{"compound": "BaMn2F6", "space_group": "P-31m", "method": "r²SCAN+U", "fully spin-polarised energy range at the top of the valence band [eV]": 3.44, "opposite-spin CBM relative to the overall CBM [eV]": 0.63}
{"compound": "RbH2I3O9", "space_group": "P1", "method": "r2SCAN", "calculated direct gap Eg^dir [eV]": 3.99, "bandgap calculated with spin–orbit coupling (SOC) [eV]": 3.89}
{"compound": "MgCd2O3", "space_group": "Cc", "method": "HSE06", "calculated direct gap Eg^dir [eV]": 2.01, "bandgap calculated with spin–orbit coupling (SOC) [eV]": 2.00}
{"compound": "lanthanum nickel oxide La4Ni3O10", "space_group": "#139", "method": "r²SCAN+U", "logarithmic volume derivative of the magnetic moment": 0.68, "bulk modulus (K) [GPa]": 177, "expt.": "La4Ni3O10 (monoclinic trilayer Ruddlesden-Popper, P21/c): bulk modulus 188 GPa (powder, 300 K, high-pressure synchrotron XRD)"}